formula, symmetry, case, theory, V/N [Å^3/atom], experiment
ordered Hg0.5Zn0.5Te, "P-4m2, #115", -, DFT (LDA), 31.1, -
NbW3, "Cmmm, #65", -, DFT-r2SCAN, 16.4, -
Li2TaVO6, R3, -, PET-OMat-S (machine-learned potential), 10.3, -
ordered Sn0.125Si0.875, "P3m1, #156", +1.2% uniaxial strain along [0001], GFN1-xTB (tight binding), 23.2, -
ordered In0.8Ga0.2P0.4As0.6, "R3m, #160", -, PET-OMat-S (machine-learned potential), 27.2, -
Li6ZnS4, "P63mc, #186", -, DFT-r2SCAN, 16.0, -
Ba2LaCu3O7, Pmmm, -, CHGNet 0.3.0 (machine-learned potential), 14.2, -
ordered GeS0.2Se0.4Te0.4, "P1, #1", -, DFT-PBEsol, 23.4, -
NaVO2, "C2/m, #12", -, MACE-MPA-0 (machine-learned potential), 11.2, -
Ag3As, Pmm2, -2% biaxial strain in the (001) plane, PET-MAD-S 1.6 (machine-learned potential), 17.5, -
ordered Hf0.5Zr1.5CN, "Cm, #8", -0.75% biaxial strain in the (100) plane, PET-MAD-S 1.6 (machine-learned potential), 12.3, -
BaCu2PBr, "I4mm, #107", +1% biaxial strain in the (001) plane, DFT-PBE, 25.3, -
ordered Zr0.5Ti0.5S2, "P3m1, #156", -, rev-vdW-DF2, 21.0, -
Hf2ZrNbO8, Pmm2, +1% uniaxial strain along [100], PET-OMAD-S (machine-learned potential), 10.8, -
TiNbO4, P-4m2, -, PET-OMat-S (machine-learned potential), 10.6, -
InAg7O4, "C2/m, #12", -, DFT-PBE, 19.3, -
cubic perovskite BaZrO3, -, at 6 GPa, DFT-PBEsol, 14.1, BaZrO3 (Pm-3m) at ambient pressure: volume = 14.73 Å³/atom (diffraction)
Ge2SiN4, "P21/m, #11", +0.8% biaxial strain in the (001) plane, DFT (LDA), 11.6, -
NiAs-type CrAs, "P63/mmc, #194", -, PET-OMat-S (machine-learned potential), 16.5, CrAs (Pnma): volume = 15.57 Å³/atom (diffraction)
ordered W0.5Mo0.5Te2, "Cm, #8", at 2 GPa, PBE+D3(BJ), 23.5, -
Cs3MnNi2F9, "P63/mmc, #194", -, PBE+U, 16.5, -
Ba3ZrTi2O9, Cmmm, +3% uniaxial strain along [100], MACE-MPA-0+D3(BJ) (machine-learned potential), 13.8, -
Sc2Ga3AlN6, "P3m1, #156", -, DFT-PBEsol, 9.8, -
EuFe6Ge4Si2, Cmcm, -, PBE+U, 13.8, -
Ca2SbCl, "P3m1, #156", -, PET-MAD-S 1.6 (machine-learned potential), 34.1, -
β-MgCl2, -, +0.5% biaxial strain in the (0001) plane, PET-OMat-S+D3(BJ) (machine-learned potential), 22.1, unstrained MgCl2 (P-3m1): volume = 22.68 Å³/atom (diffraction)
GaAl2N3, "Cmcm, #63", -, PET-OMat-S (machine-learned potential), 10.5, -
ZrN, P63/mmc, +0.75% biaxial strain in the (10-10) plane, PET-OMat-S (machine-learned potential), 12.3, unstrained ZrN (Fm-3m): volume = 11.99 Å³/atom (diffraction)
CdLaScO4, "I4mm, #107", -, DFT-PBEsol, 14.2, -
Li8HfO6, R-3, -, PET-MAD-S 1.6 (machine-learned potential), 8.8, -
Fe2CoNiB4, "Pm, #6", -, revTPSS, 7.7, -
CaSnZr2O6, "P4/mmm, #123", -, DFT-PBE, 14.3, -